Simulation summary

1. orthorhombic Ti2La2O7 (Cmc2_1): r2SCAN0 computed band gap 5.59 eV [experiment: Ti2La2O7 (monoclinic perovskite, P21): band gap = 3.8 eV]
2. ordered Zr0.5Ti0.5O2 (P2_1/m): GGA-PBE computed lowest direct band-gap energy E_dir 2.824 eV [experiment: Zr0.5Ti0.5O2 (alloy, Pbcn): band gap = 3.65 eV (diffuse reflectance at room temperature)]
3. ordered Hf0.5Ti2.5WC4 (C2/m): GGA-PBE lowest zone-centre optic mode frequency (negative when imaginary) 86.65 cm^-1
4. InPd (P-6m2): r²SCAN DOS near EF (about ±0.2 eV) 0.424 states/eV per atom, Fermi-surface average of vF 7.851 10⁵ m/s
5. RuZrN2 (P-3m1): MACE-MPA-0 (machine-learned potential) (remark: doubtful: it relaxed to a cell whose proportions differ from the given one's by over 8%) cell volume per atom 11.4 Å^3/atom
6. LaCeNiO4 (I4mm), +3% biaxial strain in the (001) plane, other dimensions held: GGA-PBE (remark: doubtful) DOS near EF (about ±0.2 eV) 0.937 states/eV per atom, spin polarisation of the electronic states near the Fermi level 78.38 %, maximum local spin moment 0.592 μ_B, E(ε) − E(0) 15.77 meV per atom, half-trace of the in-plane stress tensor (compression negative) 8.005 GPa
7. ordered CdSn0.5Ge0.5As2 (Aem2): PET-OMat-S (machine-learned potential) bulk modulus B0 46 GPa
8. ordered Cd0.75Hg0.25S (P3m1): GGA-PBEsol formation enthalpy -0.51 eV/atom
9. ScYSi2O7 (C2), (100) in-plane biaxial strain of +0.8%: GGA-PBEsol average electron effective mass 1.93 m₀
10. SnCdAs2 (P-4m2): GGA-PBEsol shear modulus (VRH average) 20.96 GPa, Hill-averaged Young's modulus 55.77 GPa, relative total energy (I-42d phase taken as zero) 23.23 meV per atom [experiment: SnCdAs2 (I-42d): Young's modulus = 75.3 GPa]
11. ordered GaP0.5Sb0.5 (P-4m2), (001) in-plane biaxial strain of +1.2%: CHGNet 0.3.0+D3(BJ) (machine-learned potential) cell volume per atom 23.8 Å^3/atom
12. trigonal Te (P3121), +1.5% biaxial strain in the (10-10) plane, other dimensions held: GW (G0W0@PBE) computed band gap 0.41 eV [experiment: unstrained Te (P3221): band gap = 0.33 eV]
13. Ti2CS MAX phase: r²SCAN formation enthalpy -1.46 eV/atom
14. BN (Fmm2), -3% strain applied along the [010] axis: rev-vdW-DF2 computed band gap 3.19 eV [experiment: unstrained BN (hexagonal, P63/mmc): band gap = 6.4 eV (approximate)]
15. Al6P5As (P3m1), at a pressure of 2 GPa: rSCAN computed lowest direct band-gap energy E_dir 2.580 eV
16. rhombohedral Al4C3 (R-3m), (11-20) in-plane biaxial strain of +1.2%: GGA-PBE (remark: doubtful) average electron effective mass 0.35 m₀
17. YSc2Ga2N5 (R3m): GGA-PBEsol average electron effective mass 0.41 m₀
18. ZrO2 (P42/nmc), +2.4% biaxial strain in the (001) plane: GGA-PBE (remark: without LO-TO splitting) highest optical phonon frequency at Γ 600 cm^-1 [experiment: unstrained ZrO2 (tetragonal, P42/nmc): highest zone-centre phonon = 648 cm⁻¹ (powder, Raman spectroscopy)]
19. Cu2La (P6/mmm): MACE-MPA-0 (machine-learned potential) cell volume per atom 21.1 Å^3/atom [experiment: volume = 20.81 Å³/atom (diffraction)]
20. InGa2AsSb2 (Imm2): GGA-PBEsol formation enthalpy -0.15 eV/atom
21. NiPdCoFe (Pmmm), +3% biaxial strain in (100), no Poisson relaxation: CHGNet 0.3.0 (machine-learned potential) E(ε) − E(0) 17.52 meV per atom, half-trace of the in-plane stress tensor (compression negative) 7.548 GPa
22. InPdCd2 (F-43m): GGA-PBEsol formation enthalpy -0.16 eV/atom
23. BiSbSeTe2 (Cm), (001) in-plane biaxial strain of +1.5%: PBE+D3(BJ) E(ε) − E(0) 2.241 meV per atom, half-trace of the in-plane stress tensor (compression negative) 0.776 GPa
24. PtW3Si5 (Imm2): SevenNet-0 (machine-learned potential) (remark: without LO-TO splitting) highest optical phonon frequency at Γ 325 cm^-1
25. ZnK4PAs (R3m): PET-OMAD-S (machine-learned potential) C44 3.76 GPa
26. CdO (P4_2/mnm): PET-MAD-S 1.6 (machine-learned potential) lowest zone-centre optic mode frequency (negative when imaginary) 32.06 cm^-1
27. AgAsSe2 (R-3m): PBEsol+D3(BJ) cell volume per atom 19.8 Å^3/atom [experiment: volume = 22.54 Å³/atom (diffraction)]
28. MoPbS4 (Cmmm): r²SCAN mass per unit volume 5.115 g/cm^3, nearest-neighbor distance averaged over all atoms 2.434 Å, cell length a 8.433 Å, b-axis lattice constant 8.496 Å, lattice parameter c 3.909 Å, average of the 6 shortest interatomic distances from the Pb site 2.745 Å
29. Fe2Se3O9 (P6_3/m), +1.5% strain applied along the [0001] axis: LDA+U (remark: not the ground state) maximum local spin moment 4.105 μ_B
30. 1T-SnS2, (0001) in-plane biaxial strain of +1.6%: PBE+D3(BJ) (remark: doubtful) static dielectric constant ε0 16.3 [experiment: unstrained SnS2 (P-3m1): static permittivity = 6.2 (along c, infrared reflectivity)]
31. zinc-blende MnSe (F-43m): LDA (remark: not the ground state; without LO-TO splitting) highest optical phonon frequency at Γ 236 cm^-1
32. Sr2BiNbO6 (P4/mmm): SCAN DOS near EF (about ±0.2 eV) 0.129 states/eV per atom